Computed values

Compound; Space group; System; experiment; Functional; Remark; Result
ZnGeN₂; R3m, rhombohedral; -; ZnGeN2 (Pna21): band gap = 3.2 eV (powder, diffuse reflectance at room temperature); HSE06+D3(BJ); -; calculated direct gap Eg,dir 0.274 eV
CuCoSi₂(0 1 0) surface; Pmc2₁, orthorhombic; 5.6 Å thick layer; -; DFT (r2SCAN); -; density of states within about 0.2 eV of the Fermi energy 0.604 states/eV per atom
GaInSc₂Mg₂C₄; I4̄2m, tetragonal; -; -; HSEsol; doubtful: it includes the strain energy of another functional's geometry; MgScInC₂–MgScGaC₂ mixing energy (P4̄m2 endmembers as reference) 5.315 meV/atom
TiHfPb₂O₆; P4mm, tetragonal; lead-site indium (In_{Pb}), 1 in every 6 substituted; -; hybrid DFT (HSE06); -; "calculated energy gap between occupied and unoccupied states 1.403 eV; total spin magnetic moment of the cell 1 Bohr magnetons; maximum local spin moment 0.195 Bohr magnetons"
CrB-type NbB(0 0 1) surface; Cmcm, orthorhombic; 9.5 Å thick layer; -; DFT-PBE; doubtful: it includes the strain energy of another functional's geometry; surface energy per unit area 3.18 J/m2
Al₅In₃P₈; Cm, monoclinic; phosphorus-site selenium (Se_{P}) (site 8 of 8), 1 in every 16 substituted; -; DFT-PBEsol; -; "calculated largest energy gap near the Fermi level 1.215 eV; calculated energy gap between occupied and unoccupied states 0.000 eV"
MoWZr₂S₈; P3m1, trigonal; -; -; PBE+D3(BJ); -; "lattice constant a 3.331 angstrom; c-axis lattice parameter 24.09 angstrom"
Ge₃Si₃N₈; R3, rhombohedral; neutral vacant germanium site (Va_{Ge}), 28-atom supercell, referenced to the pure elements; -; PET-OMat-S+D3(BJ) (machine-learned potential); -; energy of formation 8.17 eV
ZnHgF₄; -; (100) surface slab, ~10 Å thick ({110} of the parent tetragonal lattice), outermost F replaced by Cl; -; WC; -; valence band maximum below the vacuum level 6.53 eV
Zn₂CuMn; P4/mmm, tetragonal; -; -; SevenNet-l3i5 (machine-learned potential); -; "G_VRH 32.36 GPa; Young's modulus (Voigt–Reuss–Hill average) 88.14 GPa; single-crystal elastic constant C11 161.6 GPa; single-crystal elastic constant C12 55.00 GPa; single-crystal elastic constant C13 97.72 GPa; single-crystal elastic constant C33 135.7 GPa"
Nb; -; (111) surface slab, ≈8-Å-thick layer; -; DFT-PBEsol; -; vacuum work function 3.84 eV
cinnabar-type HgSe; -; -; HgSe (tiemannite, F-43m): density = 8.266 g/cm³; DFT (r2SCAN); -; "lattice constant a 4.414 angstrom; c-axis lattice parameter 9.902 angstrom; D_calc 8.336 g cm⁻³; mean nearest-neighbour distance 2.516 angstrom; min. internuclear distance 2.516 angstrom"
β-Si₃N₄(0001) surface; -; 7.3 Å thick layer; Si3N4 (phase not stated): mean surface energy = 1.8 J/m² (powder, clean, not oxidised); DFT-PBEsol; -; surface energy per unit area 2.88 J/m2
NiCoFe₂; I4̄m2, tetragonal; -; -; MACE-MPA-0 (machine-learned potential); -; "single-crystal elastic constant C44 112.5 GPa; Poisson's ratio from the Hill-averaged bulk and shear moduli 0.389"
Mo₂SSeTe₂; Cm, monoclinic; neutral vacant tellurium site (Va_{Te}) (site 4 of 4), cell size N_atoms = 24; -; rVV10; -; "mean outward relaxation of the nearest neighbours around the defect -0.046 angstrom; maximum host-atom displacement 0.079 angstrom"
MgCdHgTe3; P3m1; Ga substituting for Mg, 1 in 4; -; DFT (r2SCAN); -; "lattice constant a 4.643 angstrom; c-axis lattice parameter 11.23 angstrom; average distance from the impurity site to the 4 nearest atoms 2.786 angstrom; relative change in volume per atom 0.263 %"